Formula	Symmetry	System	Theory	Remark	Result	measured
zincblende boron phosphide	F-43m	-	PBE+D3	-	calculated bandgap 1.23 eV	band gap = 2.0 eV (300 K)
TiSi5N8	F-43m	-	PBEsol	-	min. optical phonon freq. at Γ (imag. as negative) 286.4 cm⁻¹; average high-frequency dielectric constant 6.620; long-wavelength index of refraction (isotropic average) 2.573; Δn (ne − no) 0.000	-
α-manganese telluride	P63/mmc	-	PW91	-	largest atomic spin magnetic moment 4.252 μ_B	ordered moment = 5 μB (NiAs type, for Mn)
w-boron nitride	P63mc	+3% uniaxial strain along [11-20]	PBEsol	-	static dielectric constant ε0 7.0	unstrained BN (phase not stated): static permittivity = 7.1 (298 K, from infrared measurement)
trigonal ZrGe2SiO8	P3	-	PBE	-	calculated bandgap 4.10 eV	-
rhombohedral scandium aluminate	R3	R3 order with 71% unlike pairs	rigid-ion Morse (force field)	-	bulk modulus K 225 GPa	ScAlO3 (Pnma): bulk modulus = 218 GPa (isothermal equation of state from diffraction to 5.2 GPa)
monoclinic Ge2Bi2SeTe4	Cm	+3% biaxial strain in the (001) plane, other dimensions held	HSE06@PBE	-	calculated lowest direct bandgap 0.525 eV	-
gamma-indium monoselenide	R3m	-	r²SCAN+rVV10	without LO-TO splitting	ω_max(Γ) 228 cm⁻¹	highest zone-centre phonon = 227 cm⁻¹ (gamma (layered), Raman)
tetragonal ordered W0.5Mo0.5O3	P4/n	-0.75% uniaxial strain along [100]	PET-OMat-S (machine-learned potential)	-	E_strain 0.347 meV/atom; applied uniaxial stress (σ > 0 for tension) -1.048 GPa	-
HfTi2C3	P-3m1	-	PBE	-	DOS within ~0.2 eV of EF 0.149 states/eV per atom; direction-averaged Drude plasma frequency 3.590 eV; Drude ħω_p (ab-plane component) 3.537 eV; unscreened plasma frequency along c 3.694 eV; direction-averaged resistivity scaling figure of merit (ρ0λ) 24.24 10⁻¹⁶ Ω m²; basal-plane resistivity scaling figure of merit (ρ0λ) 25.32 10⁻¹⁶ Ω m²	-
orthorhombic PdNi6AuIn4	Pmm2	-0.8% biaxial strain in the (001) plane	PBE	-	volume 16.8 Å3/atom	-
trigonal InScAl4N6	P3m1	-	PET-MAD-S 1.6 (machine-learned potential)	-	GH 85.23 GPa; E_VRH 220.6 GPa; elastic constant C11 308.1 GPa; elastic constant C12 116.0 GPa; elastic constant C13 110.0 GPa; elastic constant C33 321.6 GPa	-
TiTa2Al9	Fmmm	+0.5% biaxial strain in the (001) plane	PET-OMat-S (machine-learned potential)	-	volume 16.1 Å3/atom	-
orthorhombic Be3CuO4	Amm2	-	PBE	-	DOS within ~0.2 eV of EF 0.310 states/eV per atom; electron spin polarization in an energy window around EF -77.61 %; largest atomic spin magnetic moment 0.574 μ_B	-
orthorhombic Ag3In3SnSb	Pmm2	-1.2% uniaxial strain along [010]	r2SCAN	-	DOS within ~0.2 eV of EF 0.352 states/eV per atom	-
YSc2GaN4	R3m	-	PBE	-	volume 11.8 Å3/atom	-
Na3LiI4	P-43m	-	PW91	-	hole effective mass mh* harmonically averaged over directions 1.361 m0; GH 0.57 GPa; E_VRH 1.69 GPa; elastic constant C11 12.90 GPa; elastic constant C12 10.62 GPa	-
cubic SrZn13	Fm-3c	-	PBEsol	-	DOS within ~0.4 eV of EF 0.158 states/eV per atom	-
monoclinic ordered W0.5Mo0.5Se1.75Te0.25	Pm	-1.5% biaxial strain in the (100) plane	rev-vdW-DF2	-	volume 20.8 Å3/atom	-
hexagonal VGa2	P6222	-	WC	-	calculated bandgap 0.00 eV	-
trigonal WSn2ReS8	P3m1	-	LDA	doubtful: it includes the strain energy of another functional's geometry	heat of formation -0.41 eV per atom	-
TaW2S5Se	-	freestanding sheet	PBE	-	DOS within ~0.2 eV of EF 0.360 states/eV per atom	-
monoclinic Li6NbAsO8	P2	-	PBEsol	-	distance from lithium to the closest atom in its first coordination shell 1.977 Å; maximum distance from Li to its first-shell neighbors 2.517 Å	-
Ga5AlN6	P3m1	-2.4% biaxial strain in the (0001) plane	PBEsol	-	E_strain 18.68 meV/atom; ⟨σ∥⟩ (tension positive) -11.37 GPa	-